DFT results

Hf3Te (space group I-4) by HISS → calculated band gap 0.00 eV
W3V2Nb3 (space group Immm, no. 71) by r2SCAN+SOC → calculated band gap 0.00 eV
Pd3Cd (space group Pm-3m) by LDA → calculated band gap 0.00 eV
LiO2Br (space group P42/ncm, no. 138) by HSE06+D3(BJ) → calculated band gap 2.92 eV
NiPdFe (space group Amm2, no. 38) by rMS-RPBEl → calculated band gap 0.00 eV
ZrSeS (space group P-4m2) by N12 → calculated band gap 0.00 eV; vs experimental value: ZrSeS (alloy, P-3m1): band gap 1.32 eV (optical absorption)
zinc blende HgTe by B1WC (remark: doubtful: the k-mesh, or the interpolation on it, may be too coarse) → calculated band gap 0.32 eV; vs experimental value: band gap 0 eV (a semimetal, at an unstated temperature)
VB4 (space group Immm, no. 71) by N12 → calculated band gap 0.00 eV
C4N5S3 (space group P-1, no. 2), at 4.5 GPa by rVV10 → calculated band gap 0.00 eV
AgLaO2 (space group P63/mmc, no. 194), on the lattice of GdAgO2 by HSE06 → calculated band gap 4.21 eV
Bi3Sr4Li4Sb (space group I4mm, no. 107), +1.5% uniaxial strain along [100] by PBEsol → calculated band gap 0.62 eV
Sc2GaAlN4 (space group I-4), -3% uniaxial strain along [110] by GW (G₀W₀@HSE06) → calculated band gap 4.19 eV
NbTaCN (space group Cm, no. 8) by r2SCAN → calculated band gap 0.00 eV
alpha-B2O3 (space group P3121, no. 152), -1.5% uniaxial strain along [0001] by HSE06@PBE → calculated band gap 8.56 eV; vs experimental value: unstrained B2O3 (α, hexagonal, P3121): band gap 9.0 eV
Bi2Cd2O7 (space group C2/m, no. 12) by HSE06 → calculated band gap 1.10 eV
AlPd6Ta (space group P4/mmm, no. 123), +2% uniaxial strain along [001] by LDA → calculated band gap 0.00 eV